W2CoAl5 (P4/mmm, tetragonal); MACE-MPA-0 (machine-learned potential); volume 14.2 Å³ per atom
ordered SnS0.5Se0.5 (Pmn21, orthorhombic); rev-vdW-DF2; volume 26.1 Å³ per atom
Mg3CTe (Pm-3m, cubic), +1.2% (001) biaxial strain; HSE06@PBE; theoretical smallest direct gap 1.365 eV
AlMoC (P31m, trigonal); PET-MAD-S 1.6 (machine-learned potential); lowest optical phonon at the zone centre (negative if imaginary) 192.9 cm⁻¹
LaBiAl2O6 (R32, rhombohedral); PBEsol; volume 10.8 Å³ per atom
MoN (F-43m); PBE; density of states within about 0.2 eV of the Fermi level 1.035 states/eV per atom; mean Fermi velocity 3.858 10⁵ m/s
ordered Ta0.5Nb0.5As0.5P0.5 (Imm2, orthorhombic), -0.8% (100) biaxial strain; PET-MAD-S 1.6 (machine-learned potential); energy relative to the unstrained cell 1.992 meV/atom; mean in-plane stress, positive in tension -2.358 GPa
ordered Hf0.8Zr0.2N (R-3m, rhombohedral), pressure: 6 GPa; PBEsol; lattice constant a 3.163 Å; lattice constant c 38.76 Å; density 12.99 g/cm³; mean distance to the nearest neighbour 2.226 Å; shortest distance from Zr to its first shell of neighbours 2.273 Å; longest distance from Zr to its first shell of neighbours 2.273 Å
Ga5AlAs6 (P3m1); PBEsol; mean electron mass 0.04 electron masses
HfZnO3 (R32, rhombohedral), +0.75% strain applied along the [0001] axis; PBEsol; mean transverse strain -0.200 %
CrSeO5 (P4/n, tetragonal); PBE+U; lattice constant a 6.564 Å; lattice constant c 3.756 Å
ordered GaSe0.625S0.375 (Cm, monoclinic), -3.6% (100) biaxial strain; r2SCAN+D3(BJ); longest distance from S to its first shell of neighbours 2.312 Å; strain normal to the (100) plane 2.122 %
ordered Ga0.2Al0.8As (Imm2, orthorhombic), +0.5% strain applied along the [001] axis; PET-MAD-S 1.6+D3(BJ) (machine-learned potential); energy relative to the unstrained cell 0.129 meV/atom; uniaxial stress, positive in tension 0.361 GPa
BiSbS3 (Cm, monoclinic); PBE+D3(BJ); volume 24.2 Å³ per atom
AgSbS2 (silver antimony sulfide) (Pmmm, orthorhombic), +2.4% (001) biaxial strain, out-of-plane dimension fixed; PBEsol; density of states within about 0.2 eV of the Fermi level 0.549 states/eV per atom; mean Fermi velocity 5.147 10⁵ m/s; energy relative to the unstrained cell 8.358 meV/atom; mean in-plane stress, positive in tension 2.267 GPa
Al3AsSb2 (I-4m2, tetragonal); optB88-vdW; hole mass (harmonic mean over directions) 0.187 m_e
GaAs (gallium arsenide), +1% strain applied along the [110] axis; PBEsol0 (remark: doubtful: the step to a band edge, which was taken from another method's bands, may not hold here); theoretical band gap 1.41 eV [measured: unstrained GaAs (zincblende, F-43m): band gap = 1.42 eV (297 K, earlier measurement quoted from literature)]
PtSb2 (Pa-3), on the lattice of AuSb2; WC; density of states within about 0.4 eV of the Fermi level 0.235 states/eV per atom
W4S7Se (Pm); PBE+D3(BJ); density 8.109 g/cm³; mean distance to the nearest neighbour 2.417 Å; lattice constant a 5.486 Å; lattice constant b 3.169 Å; lattice constant c 12.23 Å; β of the conventional cell 90.02 °
Lu8Te (P-62m, hexagonal), -1% strain applied along the [11-20] axis; r2SCAN; density of states within about 0.2 eV of the Fermi level 0.833 states/eV per atom; energy relative to the unstrained cell 0.782 meV/atom; uniaxial stress, positive in tension -0.894 GPa
ScN (scandium nitride) (P63mc, hexagonal), in the unit cell of InN; PW91; lowest optical phonon at the zone centre (negative if imaginary) 168.7 cm⁻¹
VW2CN2 (Cm, monoclinic), +3% (010) biaxial strain, out-of-plane dimension fixed; PET-MAD-S 1.6 (machine-learned potential); energy relative to the unstrained cell 41.18 meV/atom; mean in-plane stress, positive in tension 21.66 GPa
CoCu (C2/m), +3.38% shear strain between [001] and [010]; PBE; mean distance to the nearest neighbour 2.440 Å; shortest distance from Cu to its first shell of neighbours 2.458 Å; longest distance from Cu to its first shell of neighbours 2.644 Å
Rb3Ge3Br2ClI6 (Cm, monoclinic); HSE06@PBE; theoretical band gap 0.95 eV